Simulation summary

Q: What does r²SCAN give for Cu2GeTe3 [Cc]?
A: The atomic volume is 27 Å³/atom.

Task: estimate the PBEsol result for Cd₅S₄Se [I4/m, tetragonal] (-2% [001] uniaxial strain).
Answer: atomic volume 20 Å³/atom

Task: estimate the HSE06 result for Ba₂Zn₂Sn [C2/c, monoclinic].
Answer: atomic volume 31 Å³/atom

Q: What does CHGNet 0.3.0 (machine-learned potential) give for orthorhombic zinc silicon nitride?
A: The atomic volume is 11 Å³/atom.

As measured, unstrained Mg2As2O7 (C2/m) has a volume of 11.77 Å³/atom (diffraction).
Q: What does r²SCAN give for thortveitite-type Mg2As2O7 [C2/m] (+2% uniaxial strain along [010])?
A: The atomic volume is 12 Å³/atom.

Task: estimate the EAM (force field) result for Co₇Al [Fm3̄m, cubic] (+1.6% isotropic strain within the (001) plane).
Answer: atomic volume 12 Å³/atom

Experiment gives unstrained VCo3 (P6/mmm) a volume of 11.21 Å³/atom (diffraction).
Task: estimate the LDA result for L12 VCo₃ (+0.8% isotropic strain within the (001) plane).
Answer: atomic volume 10 Å³/atom

Q: What does PBEsol give for Ge₇Si [Cm, monoclinic] (+2.25% [100] uniaxial strain)?
A: The atomic volume is 23 Å³/atom.

Task: estimate the BEEF-vdW result for VAg8 [I4/mmm] (no spin).
Answer: atomic volume 18 Å³/atom

Experiment gives Pu (P21/m) a volume of 20.03 Å³/atom (diffraction).
Q: What does MACE-MPA-0 (machine-learned potential) give for plutonium [Fddd, orthorhombic]?
A: The atomic volume is 18 Å³/atom.

In the lab, NiTiO3 (R-3) at ambient pressure shows a volume of 10.11 Å³/atom (diffraction).
Q: What does PBEsol give for ilmenite NiTiO3 [R-3] (at 4 GPa)?
A: The atomic volume is 10 Å³/atom.

Q: What does PET-OMat-S (machine-learned potential) give for Pb₂RuTaO₆ [P4/mmm, tetragonal] (+1% isotropic strain within the (110) plane)?
A: The atomic volume is 13 Å³/atom.

When AuCl3 (P21/c) is measured, the volume is 26.81 Å³/atom (diffraction).
Task: estimate the r2SCAN+D3(BJ) result for AuCl3 [P21/c].
Answer: atomic volume 26 Å³/atom

Q: What does r2SCAN+SOC give for Ti₂PtAl₃ [R3̄m, rhombohedral]?
A: The atomic volume is 16 Å³/atom.

Q: What does PBEsol give for KMgAsO₄ [I4̄, tetragonal]?
A: The atomic volume is 18 Å³/atom.

Task: estimate the PBEsol result for Ba₅SrLa₂In₈ [I4/mmm, tetragonal] (+1% isotropic strain within the (100) plane).
Answer: atomic volume 35 Å³/atom

Task: estimate the PBEsol result for Nb₂Rh₂TlSb [I4̄2d, tetragonal].
Answer: atomic volume 19 Å³/atom

Q: What does rev-vdW-DF2 give for ZrTiSi [P6̄2m, hexagonal]?
A: The atomic volume is 18 Å³/atom.

Q: What does r²SCAN give for MgCo₂Pb [P4/mmm, tetragonal]?
A: The atomic volume is 15 Å³/atom.

Task: estimate the PBEsol result for CaCoNiSi2 [Imma].
Answer: atomic volume 15 Å³/atom

Task: estimate the r²SCAN result for SnPt₃Te₈ [P2/m, monoclinic] (-4.5% isotropic strain within the (010) plane).
Answer: atomic volume 26 Å³/atom

Q: What does GFN1-xTB (tight binding) give for WNb₂S₄Se₂ [P3m1, trigonal] (remark: doubtful: it relaxed to a cell whose proportions differ from the given one's by over 8%)?
A: The atomic volume is 17 Å³/atom.

Q: What does r²SCAN give for AuAg [P2₁/m, monoclinic]?
A: The atomic volume is 17 Å³/atom.

Q: What does r²SCAN give for AgCuHgSnTe₄ [I4̄, tetragonal]?
A: The atomic volume is 32 Å³/atom.

Q: What does r²SCAN give for ScTiPd₆ [P4/mmm, tetragonal] (-2% isotropic strain within the (001) plane)?
A: The atomic volume is 15 Å³/atom.

Experimentally, unstrained VTe2 (C2/m) has a volume of 24.47 Å³/atom (diffraction).
Task: estimate the rev-vdW-DF2 result for CdI2-type vanadium(IV) telluride (+0.5% [0001] uniaxial strain).
Answer: atomic volume 25 Å³/atom

Task: estimate the HSEsol result for BaCa₆ [R3̄, rhombohedral].
Answer: atomic volume 45 Å³/atom

Measurements on PbO2 (P42/mnm) at ambient pressure find a volume of 13.88 Å³/atom (diffraction).
Q: What does rSCAN give for PbO2 [Fm-3m] (at 4.5 GPa)?
A: The atomic volume is 12 Å³/atom.

Experimentally, unstrained C4H5BrClN3 (P-1) has a volume of 11.97 Å³/atom (158 K, diffraction).
Q: What does rVV10 give for C₄H₅BrClN₃ [P1̄, triclinic] (+4.5% isotropic strain within the (001) plane)?
A: The atomic volume is 12 Å³/atom.

Task: estimate the PET-OMAD-S (machine-learned potential) result for Na₅AgAs₂S₈ [Pm, monoclinic] (+1.5% [010] uniaxial strain).
Answer: atomic volume 26 Å³/atom

Task: estimate the HSEsol result for B19 NbPt.
Answer: atomic volume 16 Å³/atom

Task: estimate the GFN1-xTB (tight binding) result for RuIr₈ [I4/mmm, tetragonal].
Answer: atomic volume 15 Å³/atom